Simulation summary

compound & space group & system & functional & volume [Å³/atom] & experiment \\
\hline
PtFe2 & Fm-3m & - & DFT-r2SCAN & 16.7 & - \\
InGaP2 & R3m & - & r²SCAN+D3(BJ)-ATM & 22.7 & - \\
AgBiO3 & C2/m & - & DFT-HSE06 & 15.6 & AgBiO3 (R-3): volume = 14.81 Å³/atom (diffraction) \\
full-Heusler MnPd2Ge & - & - & optB86b-vdW & 14.7 & - \\
ordered PbS0.5Se0.5 & I41/amd & at 3 GPa & r²SCAN+rVV10 & 26.3 & - \\
LaNiAl3 & I-4m2 & - & rMS-RPBEl & 19.6 & - \\
MgYSn2 & I4/mmm & - & DFT-PBEsol & 23.8 & - \\
lithium oxide & P42/mnm & - & DFT (LDA) & 9.0 & Li2O (Fm-3m): volume = 8.23 Å³/atom (diffraction) \\